First-principles data

- SrAgSi3 (space group I4mm): PBEsol ρ(300 K) 19.5 μΩ·cm
- cubic LuIr$_4$Au (space group F$\bar{4}$3m): PBEsol V/N 16.5 Å^3/atom
- YScSb2O8 (space group I-4m2): HLE16 theoretical electronic band gap 3.03 eV
- CoAuSn4 (space group P4/mmm): r2SCAN+rVV10 V/N 21.8 Å^3/atom
- monoclinic In$_3$BN$_2$As$_2$ (space group Cm): PBEsol formation enthalpy 0.07 eV/atom
- Mn3Sn (space group Fm-3m): r2SCAN+rVV10 (remark: not the ground state) near-Fermi-level density of states (DOS, window half-width ≈ 0.2 eV) 0.781 states/eV per atom, ⟨v$_F$⟩ 3.842 10⁵ m/s, spin polarization ratio near the Fermi energy -53.82 %, maximum spin magnetic moment on a single atom 3.916 μ_B [observed: Mn3Sn (hexagonal, AB-stacked breathing kagome, P63/mmc): ordered moment = 3 μB (for Mn, neutron diffraction)]
- monoclinic LuSc$_3$Ti$_2$Co$_6$ (space group Cm): r2SCAN (remark: doubtful) formation enthalpy -0.34 eV/atom
- tetragonal Cu$_2$InAuSn$_2$ (space group P$\bar{4}$m2): HSE06 theoretical electronic band gap 0.00 eV
- tetragonal Sr$_3$Ga$_2$O$_6$ (space group I4/mmm): GW (G₀W₀@r2SCAN) theoretical minimum direct band gap 3.704 eV
- orthorhombic Ba$_2$SrO$_3$ (space group Immm): BEEF-vdW Θ$_D$ (elastic) 324.5 K
- β-ErH2 (space group Fm-3m), +1% biaxial strain in the (110) plane: r2SCAN near-Fermi-level density of states (DOS, window half-width ≈ 0.2 eV) 0.781 states/eV per atom, ⟨v$_F$⟩ 1.777 10⁵ m/s, spin polarization ratio near the Fermi energy -72.04 %, maximum spin magnetic moment on a single atom 2.784 μ_B, ΔE vs. the undeformed cell -198.5 meV per atom, mean in-plane stress (negative in compression) 2.560 GPa [observed: unstrained ErH2 (Fm-3m): ordered moment = 2.75 μB (powder, for Er, 166Er Mössbauer hyperfine field)]
- NbZrGe2As2 (space group P4mm): PBEsol (remark: without LO-TO splitting) highest-frequency Γ mode without LO–TO splitting 263 cm^-1